At the DFT (r2SCAN) level, a neutral vacancy on the Ir sublattice in Fe₃Ir [Fm3̄m, cubic] (Ir-rich limit, 32-atom supercell) shows a defect formation energy of 2.9 eV.
According to DFT (LDA), Re substituting for Si in Ta2Si [I4/mcm] (1 in 8) has a density of states within about 0.4 eV of the Fermi level of 0.674 states/eV per atom.
According to PET-OMat-S (machine-learned potential), Ni has a volume of 11 Å³/atom. In experiments on Ni (Fm-3m), the volume is 10.94 Å³/atom (diffraction).
According to DFT (r2SCAN), the (100) surface of ClGdO [P4/nmm, tetragonal] (d_slab = 3.9 Å) has a surface energy of 0.5 J/m2.
According to hybrid DFT (HSE06), Rh on the Ga site (site 1 of 2) in beta-Ga₂Se₃ (25% Rh substitution) has a computed widest gap near the Fermi level of 0.514 eV and a computed gap between filled and empty levels of 0.000 eV. Experimentally, undoped Ga2Se3 (β, Cc) has a band gap of 1.98 eV (300 K, electrical).
According to DFT (LDA), a neutral Ge vacancy (site 5 of 6) in SnGe6STe6 [Cm] (42-atom cell, from the pure elements) (remark: doubtful: it includes the strain energy of another functional's geometry) has a defect formation energy of 0.9 eV.
According to LAK, a neutral Al antisite on the As site in AlAsB₄N₄ [I4̄m2, tetragonal] (relative to the pure elements, supercell of 50 atoms) (remark: doubtful: it includes the strain energy of another functional's geometry) has a defect formation energy of 0.6 eV.
According to HISS+SOC, OSY [Cmce, orthorhombic] has a computed smallest direct gap of 3.653 eV and a hole mass (harmonic mean over directions) of 0.550 m_e.